Y3Ag2Al7 (R-3m): calculated and measured properties

Lattice constant c
- calculated, r2SCAN: 26.23 Å
- expt.: 26.256 Å (polycrystal, powder XRD)

Lattice constant a
- calculated, r2SCAN: 5.533 Å
- expt.: 5.543 Å (polycrystal, powder XRD)